Task: estimate the r²SCAN result for BiSbO₂I₂ (space group Cm).
Answer: volume 26 Å³ per atom

In experiments on Ag3O (P-31m), the volume is 15.16 Å³/atom (diffraction).
Task: estimate the r²SCAN result for Ag₃O (space group P3̄1m).
Answer: volume 15 Å³ per atom